With hybrid DFT (HSE06), we obtain for VIrPd (P6_3/mmc, hexagonal) a volume of 13.9 Å³/atom. With WC, we obtain for ordered Ga0.5Al0.5Sb (R3m, rhombohedral) (remark: doubtful: it includes the strain energy of another functional's geometry) an energy of formation of -0.13 eV/atom. Calculations on CaSnAs2 (I-42d, tetragonal) with r2SCAN+D3(BJ)-ATM yield a lowest optical phonon at the zone centre (negative if imaginary) of 62.33 cm⁻¹. Calculations on BiAsSe3 (R3m, rhombohedral) (pressure: 2 GPa) with r2SCAN+D3(BJ) yield a change in volume of -4.652 %. With r2SCAN+rVV10, we obtain for Ge3S3Se2Te (P3m1, trigonal) a density of states within about 0.2 eV of the Fermi level of 0.291 states/eV per atom. Calculations on SbBiTeSe2 (Cm, monoclinic) with r2SCAN+rVV10 yield an energy of formation of -0.28 eV/atom. With PET-OMAD-S (machine-learned potential), we obtain for Sc3ZnS (Pm-3m) a volume of 21.2 Å³/atom. With DFT-PBEsol, we obtain for Pb3MgSe2Te2 (R3m, rhombohedral) ((10-10) biaxial strain, ε∥ = +2%, ε⊥ = 0) an energy relative to the unstrained cell of 7.790 meV/atom and a mean in-plane stress, positive in tension of 2.038 GPa. With DFT (r2SCAN), we obtain for Zn3PI3 (Pm, monoclinic) a mean distance from the P site to its 4 nearest neighbours of 2.306 Å. With hybrid DFT (HSE06), we obtain for InGaZnO4 (IGZO) (R3m, rhombohedral) ((0001) biaxial strain, ε = -2%) a calculated band gap of 2.98 eV. Experiment gives unstrained InGaZnO4 (R-3m) a band gap of 3.27 eV (powder, optical gap). Calculations on In3GaSbAs3 (Amm2, orthorhombic) with SCAN0 yield a calculated smallest direct gap of 1.282 eV. Calculations on Cu2CdSnSSe3 (Cm) with hybrid DFT (HSE06) yield a calculated smallest direct gap of 0.812 eV and a hole mass (harmonic mean over directions) of 0.248 m_e. With PET-OMAD-S (machine-learned potential), we obtain for Al3P2As (Imm2, orthorhombic) (remark: without LO-TO splitting) a top optical phonon of 428 cm-1. Calculations on Ca2Li2SeTeF2 (P4mm, tetragonal) with SevenNet-0 (machine-learned potential) (remark: without LO-TO splitting) yield a top optical phonon of 376 cm-1. Calculations on Y4GaAs5 (Imm2) with DFT (r2SCAN) yield a lowest optical phonon at the zone centre (negative if imaginary) of 28.46 cm⁻¹. With rVV10, we obtain for ZnAsI (Cmcm, orthorhombic) an energy of formation of -0.50 eV/atom. Calculations on SrGa2S2Se2 (Cccm, orthorhombic) with SevenNet-l3i5 (machine-learned potential) yield a bulk modulus of 31 GPa. Calculations on Ca2La2Ir3RuSn4 (Fmm2, orthorhombic) with PET-MAD-S 1.6 (machine-learned potential) yield an energy of formation of -0.64 eV/atom. With r2SCAN+SOC, we obtain for BeHg3S4 (P-43m, cubic) a hole mass (harmonic mean over directions) of 2.075 m_e. Calculations on α-W2C (P-3m1) with BEEF-vdW yield an energy of formation of 0.03 eV/atom. Experimentally, W2C (P-3m1) has a formation enthalpy of -26.4 kJ/mol (298 K). With rev-vdW-DF2, we obtain for Mg3GeO (Pm-3m, cubic) (remark: without LO-TO splitting) a top optical phonon of 424 cm-1. Calculations on Mg3Ir2RhGa3 (P-62m, hexagonal) with DFT-PBEsol (remark: without LO-TO splitting) yield a top optical phonon of 302 cm-1. With WC, we obtain for Pb2ZnSe2Te (P-3m1, trigonal) (in the Pb2CdSe2Te lattice) a density of states within about 0.2 eV of the Fermi level of 0.017 states/eV per atom. Calculations on Sr2CuAg (P4/mmm, tetragonal) with DFT-PBEsol yield an elastic Debye temperature of 202.4 K.